Computed values

CaMg2Bi2 (P-3m1), +3% uniaxial strain along [0001] by r2SCAN+D3(BJ) => mean atomic volume 30 Å³ per atom [measured: unstrained CaMg2Bi2 (P-3m1): volume = 29.57 Å³/atom (173 K, diffraction)]
Fe2OF3 (Amm2) by DFT (PBEsol) (remark: doubtful) => magnetic moment per atom 1.5 μB/atom
monoclinic GaAlO3 (Cm) by vdW-DF-cx => mean atomic volume 10 Å³ per atom
orthorhombic lead titanium oxide (Amm2), at the lattice parameters of BaTiO3 by DFT (PBEsol) => ⟨ε∞⟩ 7.329, long-wavelength index of refraction (isotropic average) 2.707 [measured: unstrained PbTiO3 (P4mm): electronic permittivity = 6.25; unstrained PbTiO3 (tetragonal, P4mm): refractive index = 2.75 (at 589 nm)]
zirconium(IV) sulfide, two-dimensional (2D) nanosheet by HSE06@PBE => computed band gap Eg 2.0 eV
monoclinic B6N5P (Cm), +1.6% (001) biaxial strain by rev-vdW-DF2 => average in-plane stress (tensile positive) 5.567 GPa
cubic MgZnAl4Te8 (F-43m) by MACE-MPA-0 (machine-learned potential) => mean atomic volume 29 Å³ per atom
cubic LiRhPtBi (F-43m), pressurized to 9 GPa by DFT (PBEsol) => average vF 3.100 10⁵ m/s
tetragonal VTaO4 (P-4m2) by AM05 => maximum local spin moment 1.838 μ_B
trigonal Nb2Mo2CN3 (P3m1) by SCAN (remark: doubtful: it includes the strain energy of another functional's geometry) => formation energy per atom -0.7 eV atom⁻¹
tetragonal Co3Pd3Sb2 (P4mm) by PET-OMat-S (machine-learned potential) => mean atomic volume 15 Å³ per atom
SrCuHfO4 (I4mm), at 10 GPa by DFT (PBEsol) => mean atomic volume 11 Å³ per atom